Calculated properties

formula	symmetry	expt.	method	V/N [A^3/atom]
orthorhombic Ti2TaSi6	Cmcm	-	r2SCAN	14
tetragonal LiMnFe2S4	I-42m	-	r2SCAN	20
orthorhombic Na2HgHfF8	P222	-	r2SCAN	13
orthorhombic Cs2RbI3	Immm	-	HSEsol	54
BaGeTeO6	P312	-	PBE	15
huntite (CaMg3(CO3)4)	-	volume = 10.19 Å³/atom (diffraction)	r2SCAN	10
Ruddlesden-Popper Sr3Cr2O7	I4/mmm	-	r²SCAN+U	12
Zr5SnSb3	Amm2	-	r2SCAN	22
orthorhombic BaHfTe3	Pnma	-	r²SCAN+rVV10	33
ScPt2Ga	Fm-3m	-	PBE	16
tetragonal Sn2P2O7 (ditin pyrophosphate)	I4_1md	Sn2P2O7 (P-1): volume = 15.19 Å³/atom (293 K, diffraction)	r2SCAN	40
orthorhombic LiMnO2 (lithium manganese dioxide)	Pnma	LiMnO2 (Pmmn): volume = 9.23 Å³/atom (diffraction)	r²SCAN+U	9